DFT results

Task: estimate the rev-vdW-DF2 result for Hf5ZrS2Se10 [P1].
Answer: volume 24 Å³ per atom

Q: What does DFT-PBEsol give for Al2NAs [Pmn2_1]?
A: The volume is 15 Å³ per atom.

Q: What does MACE-MPA-0 (machine-learned potential) give for Zr6C3O2 [C2/m]?
A: The volume is 14 Å³ per atom.

Q: What does BEEF-vdW give for LiAlS2 (lithium aluminum disulfide) [I-42d]?
A: The volume is 20 Å³ per atom.

Q: What does DFT-PBEsol give for Ti6InSb2 [P-62m]?
A: The volume is 18 Å³ per atom.

Q: What does DFT (r2SCAN) give for MoCoGe [Pnma]?
A: The volume is 13 Å³ per atom.

Task: estimate the r2SCAN+rVV10+SOC result for OsRuRh8 [P2/m].
Answer: volume 14 Å³ per atom

Q: What does DFT-PBEsol give for L12 VCo3?
A: The volume is 10 Å³ per atom.
Measurements on VCo3 (P6/mmm) find a volume of 11.21 Å³/atom (diffraction).

Q: What does DFT (r2SCAN) give for L12 UPb3 (remark: not the ground state)?
A: The volume is 28 Å³ per atom.
As measured, it has a volume of 27.36 Å³/atom (diffraction).

Task: estimate the MACE-MPA-0 (machine-learned potential) result for MnCoFe2Pt4Pd2Ni2 [Pm].
Answer: volume 14 Å³ per atom

Q: What does PET-OMat-S (machine-learned potential) give for Ta4Nb4Co [I4/mmm]?
A: The volume is 17 Å³ per atom.

Task: estimate the PET-OMat-S (machine-learned potential) result for AgCu2GaS4 [Fmm2].
Answer: volume 20 Å³ per atom

Task: estimate the DFT-PBEsol result for RhNi2Si3 [P4/mmm].
Answer: volume 12 Å³ per atom

Task: estimate the DFT-PBEsol result for V3MnRe2Co3Pt3 [P-1] (remark: doubtful: it relaxed to a cell whose proportions differ from the given one's by over 8%).
Answer: volume 13 Å³ per atom

Q: What does MACE-MPA-0 (machine-learned potential) give for Ca4Cu8SiGeAs6 [I-42m]?
A: The volume is 18 Å³ per atom.

Q: What does DFT (r2SCAN) give for CaZn2AlSi [I-4m2]?
A: The volume is 18 Å³ per atom.

Task: estimate the PET-OMat-S (machine-learned potential) result for Ti3Co2 [P4/mmm].
Answer: volume 14 Å³ per atom

Task: estimate the PET-OMat-S (machine-learned potential) result for Hf5Zr2N2 [C2/m].
Answer: volume 18 Å³ per atom

Q: What does DFT (r2SCAN) give for TaPt2Al5 [Fmmm]?
A: The volume is 15 Å³ per atom.

Q: What does SG4 give for Sr4AlGa5 [Amm2]?
A: The volume is 27 Å³ per atom.

Q: What does DFT (r2SCAN) give for Pb4STe2Se [I4/mmm]?
A: The volume is 32 Å³ per atom.

Task: estimate the DFT-PBEsol result for Sc6Al2O [Fm-3m].
Answer: volume 19 Å³ per atom

Task: estimate the r2SCAN+rVV10 result for PbB2Se4 [I422].
Answer: volume 22 Å³ per atom

Q: What does SG4 give for AgInSe2 [C2/m]?
A: The volume is 22 Å³ per atom.
In the lab, AgInSe2 (I-42d) shows a volume of 27.00 Å³/atom (diffraction).